## tetragonal bismuth aluminum oxide BiAlO3 (space group #140)
MACE-MPA-0 (machine-learned potential) results
volume: 11.1 Å³ per atom

## Pd (space group I4/mmm)
AM05 results
density of states within about 0.2 eV of the Fermi level: 1.484 states/eV per atom
mean Fermi velocity: 4.251 10⁵ m/s

## hexagonal intermetallic LaGa2 (space group #191), (0001) biaxial strain, ε = +0.75%
r²SCAN results
density of states within about 0.2 eV of the Fermi level: 0.457 states/eV per atom
mean Fermi velocity: 5.212 10⁵ m/s
energy relative to the unstrained cell: 1.474 meV/atom
mean in-plane stress, positive in tension: 1.346 GPa

## orthorhombic barium silver titanium selenide BaAg2TiSe4 (space group #23)
PET-MAD-S 1.6 (machine-learned potential) results
volume: 27.2 Å³ per atom

## MoSeTe, atomically thin sheet, +1.2% in-plane biaxial strain
HSE06@PBE results
remark: doubtful
ionization energy: 5.65 eV

## Ti3Cu (space group Pm-3n)
GGA-PBEsol results
bulk modulus: 134 GPa

## bcc iron
GGA-PBE results
elastic constant C12: 146.5 GPa
elastic constant C44: 95.52 GPa
largest spin moment on one atom: 2.291 μB
Poisson's ratio (Hill average): 0.313
longitudinal speed of sound in a polycrystal: 6.032 km/s
transverse speed of sound in a polycrystal: 3.150 km/s
measured: C12 = 135 GPa (α, single crystal, 298 K), C44 = 116 GPa (α (ferrite), single crystal), ordered moment = 2.2 μB (for Fe, neutron scattering), Poisson's ratio = 0.29 (Armco iron), longitudinal speed of sound = 5957 m/s, or 5.957 km/s (293 K, soft iron), transverse speed of sound = 3220 m/s

## orthorhombic cobalt nickel boride CoNiB2 (space group #38), (001) biaxial strain, ε = -3%
PET-MAD-S 1.6 (machine-learned potential) results
energy relative to the unstrained cell: 18.80 meV/atom
mean in-plane stress, positive in tension: -13.52 GPa

## tetragonal BAlP2 (space group #115), +1.5% shear deformation between [110] and [001]
PET-OMat-S (machine-learned potential) results
energy relative to the unstrained cell: 1.021 meV/atom
shear stress: 1.348 GPa

## Sc2InN3 (space group C2/m), +1.8% shear strain between [010] and [001]
HSE results
theoretical band gap: 2.62 eV

## tetragonal ordered Zn0.5Hg0.5I2 (space group #115), uniaxial strain ε = -1.6% along [100]
HSE06@PBE results
theoretical smallest direct gap: 2.473 eV

## CaCu5-type LaNi5 (space group P6/mmm), +0.8% biaxial strain in the (0001) plane
GGA-PBEsol results
lattice constant a: 4.956 Å
lattice constant c: 3.898 Å
density: 8.659 g/cm³
mean distance to the nearest neighbour: 2.492 Å
shortest distance from Ni to its first shell of neighbours: 2.418 Å
longest distance from Ni to its first shell of neighbours: 2.478 Å
measured: unstrained LaNi5 (CaCu5 type, P6/mmm): density = 8.3 g/cm³ (X-ray density from lattice constants); unstrained LaNi5 (P6/mmm): a = 5.015, c = 3.97 Å

## tetragonal potassium silver niobium sulfide KAg2NbS4 (space group #121)
GGA-PBE results
formation energy: -0.70 eV per atom

## orthorhombic ordered Ta0.5Nb0.5N (space group #44), (001) biaxial strain, ε = -1.5%
GGA-PBEsol results
longest distance from Nb to its first shell of neighbours: 2.249 Å
strain normal to the (001) plane: 0.721 %

## orthorhombic ordered InP0.25As0.75 (space group #24)
PW91 results
remark: doubtful: it includes the strain energy of another functional's geometry
energy relative to the P-4m2 order: -0.953 meV/atom

## monoclinic zirconium hafnium nitride ZrHf2N4 (space group #6)
r²SCAN+D3(BJ)-ATM results
remark: doubtful
hole mass (harmonic mean over directions): 2.720 m_e

## rhombohedral scandium yttrium aluminum oxide Sc2YAlO6 (space group #146)
GGA-PBEsol results
remark: doubtful
hole mass (harmonic mean over directions): 1.870 m_e

## HgZnS2 (space group P3m1), on the lattice of HgZnSe2
GGA-PBEsol results
remark: without LO-TO splitting
highest zone-center phonon: 259 cm⁻¹

## tetragonal ordered Hg0.5Zn0.5F2 (space group #141)
HSE06@PBE results
theoretical smallest direct gap: 3.585 eV

## trigonal intermetallic CaMg2Bi2 (space group #164)
r²SCAN results
elastic constant C33: 68.44 GPa
elastic constant C44: 27.11 GPa
Poisson's ratio (Hill average): 0.226
longitudinal speed of sound in a polycrystal: 3.636 km/s
transverse speed of sound in a polycrystal: 2.164 km/s
elastic Debye temperature: 229.5 K

## monoclinic chromium titanium vanadium carbide CrTi2VC4 (space group #12)
GFN1-xTB (tight binding) results
volume: 8.6 Å³ per atom

## monoclinic titanium orthosilicate (space group #4)
GGA-PBEsol results
formation energy: -2.93 eV per atom

## Ho3Co3As2P (space group I41md)
GGA-PBE results
lattice constant a: 3.939 Å
lattice constant c: 41.03 Å

## trigonal niobium titanium nitride Nb5TiN6 (space group #164)
WC results
density of states within about 0.4 eV of the Fermi level: 0.468 states/eV per atom